formula & symmetry & system & measured & functional & remark & result \\
\hline
Ba3Fe3Si2TaO14 & P321 & - & a = 8.523, c = 5.235 Å (295 K, X-ray powder diffraction) & hybrid DFT (HSE06) & not the ground state & lattice constant a 8.597 Å; c lattice constant 5.233 Å \\
L12 Ni3Fe & Pm-3m & rhodium substitutional on nickel, 1 out of 24 & - & DFT-PBEsol & - & lattice constant a 3.501 Å; ⟨dNN⟩ (dopant site, 12-fold coordination) 2.510 Å; atomic volume change ΔΩ/Ω0 1.075 % \\
Cd2Pt3Si & R-3m & - & - & DFT (r2SCAN) & - & lattice constant a 5.531 Å; c lattice constant 11.35 Å; volumetric mass density 13.88 g/cm^3; average nearest-neighbour interatomic distance 2.580 Å; mean interatomic distance between cadmium and its 16 nearest neighbouring atoms 3.108 Å \\
Sr2MgZnBi4 & C2 & - & - & DFT (r2SCAN) & - & lattice constant a 6.466 Å; b-axis lattice constant 6.466 Å; c lattice constant 12.30 Å \\
ScTi2Ga4 & I4/mmm & - & - & DFT (r2SCAN) & - & lattice constant a 6.567 Å; c lattice constant 5.432 Å; volumetric mass density 5.949 g/cm^3; average nearest-neighbour interatomic distance 2.670 Å; shortest interatomic contact 2.616 Å \\
Y2HfAs3 & C2/m & - & - & DFT (r2SCAN) & - & lattice constant a 6.919 Å; b-axis lattice constant 3.995 Å; c lattice constant 9.851 Å; volumetric mass density 7.087 g/cm^3; average nearest-neighbour interatomic distance 2.805 Å; mean interatomic distance between arsenic and its 6 nearest neighbouring atoms 2.833 Å \\
potassium hexaboride & Pm-3m & sulfur substitutional on boron, 1 out of 24 & - & DFT (r2SCAN) & - & lattice constant a 4.249 Å; ⟨dNN⟩ (dopant site, 5-fold coordination) 1.952 Å; atomic volume change ΔΩ/Ω0 2.640 % \\
WMoRuPt & Pmmm & - & - & DFT (r2SCAN) & - & lattice constant a 3.890 Å; b-axis lattice constant 3.897 Å; c lattice constant 3.922 Å; volumetric mass density 16.08 g/cm^3; average nearest-neighbour interatomic distance 2.753 Å; mean interatomic distance between tungsten and its 12 nearest neighbouring atoms 2.760 Å \\
Zr2Cu2Ga3 & P2_1/m & - & - & DFT (r2SCAN) & - & lattice constant a 4.037 Å; b-axis lattice constant 6.497 Å; c lattice constant 8.939 Å \\
CdZn3STe3 & Cm & - & - & hybrid DFT (HSE06) & - & lattice constant a 7.452 Å; b-axis lattice constant 4.305 Å; c lattice constant 14.21 Å; volumetric mass density 5.353 g/cm^3; average nearest-neighbour interatomic distance 2.565 Å; mean interatomic distance between sulfur and its 4 nearest neighbouring atoms 2.536 Å \\
corundum-type indium sulfide & - & - & a = 6.561, c = 17.57 Å (diffraction) & DFT (r2SCAN) & - & lattice constant a 6.603 Å; c lattice constant 17.73 Å \\
ScPdNiGa & F-43m & - & - & DFT (r2SCAN) & - & lattice constant a 6.179 Å \\
ordered Sc0.75In0.25N & I4/mmm & - & - & DFT (r2SCAN) & - & lattice constant a 4.548 Å; c lattice constant 9.120 Å \\
rhombohedral Bi2Se3 & R-3m & Ir substituting for Bi, 1 in 14 & - & r2SCAN+rVV10 & - & lattice constant a 4.112 Å; c lattice constant 29.15 Å; ⟨dNN⟩ (dopant site, 6-fold coordination) 2.545 Å; atomic volume change ΔΩ/Ω0 -1.989 % \\
Ba3Fe2InO9 & P-3m1 & gallium substitutional on iron, 1 out of 4 & - & DFT (r2SCAN) & - & lattice constant a 5.679 Å; c lattice constant 6.968 Å; ⟨dNN⟩ (dopant site, 6-fold coordination) 2.030 Å; atomic volume change ΔΩ/Ω0 0.638 % \\
CdZn5Se4Te2 & Cm & - & - & DFT (r2SCAN) & - & lattice constant a 15.47 Å; b-axis lattice constant 12.45 Å; c lattice constant 9.940 Å \\
La2Pd4Ge3Si & P-4m2 & silver substitutional on palladium (site 1 of 3), 1 out of 16 & - & DFT (r2SCAN) & - & lattice constant a 4.361 Å; c lattice constant 10.13 Å; ⟨dNN⟩ (dopant site, 4-fold coordination) 2.633 Å; atomic volume change ΔΩ/Ω0 0.455 % \\
LiSn2Cl5 & P1 & - & - & DFT-PBEsol & - & lattice constant a 5.487 Å; b-axis lattice constant 6.468 Å; c lattice constant 6.765 Å; volumetric mass density 3.321 g/cm^3; average nearest-neighbour interatomic distance 2.560 Å; mean interatomic distance between tin and its 6 nearest neighbouring atoms 2.825 Å \\
Hf2TiNi & P4/mmm & - & - & DFT (r2SCAN) & - & lattice constant a 3.122 Å; c lattice constant 7.203 Å; volumetric mass density 10.97 g/cm^3; average nearest-neighbour interatomic distance 2.794 Å; mean interatomic distance between hafnium and its 13 nearest neighbouring atoms 2.964 Å \\
ordered InP0.5As0.5 & R3 & germanium substitutional on arsenic (site 1 of 2), 1 out of 8 & - & DFT (r2SCAN) & - & lattice constant a 10.41 Å; c lattice constant 12.64 Å; ⟨dNN⟩ (dopant site, 4-fold coordination) 2.661 Å; atomic volume change ΔΩ/Ω0 -0.188 % \\
Sc4AuZnGa2 & R-3m & - & - & DFT (r2SCAN) & - & lattice constant a 4.742 Å; c lattice constant 23.26 Å \\
ordered Hf0.2Zr0.8Zn & P4/mmm & - & - & DFT (r2SCAN) & - & lattice constant a 3.311 Å; c lattice constant 16.61 Å; volumetric mass density 7.937 g/cm^3; average nearest-neighbour interatomic distance 2.864 Å; mean interatomic distance between zirconium and its 8 nearest neighbouring atoms 2.879 Å \\
FrPbF3 & Pm-3m & indium substitutional on lead, 1 out of 7 & - & DFT (r2SCAN) & - & lattice constant a 4.819 Å; ⟨dNN⟩ (dopant site, 6-fold coordination) 2.281 Å; atomic volume change ΔΩ/Ω0 -2.140 % \\
Ge2As2Te5 & P-3m1 & - & a = 4.084, c = 17.01 Å (trigonal) & r2SCAN+rVV10 & - & lattice constant a 4.113 Å; c lattice constant 16.86 Å \\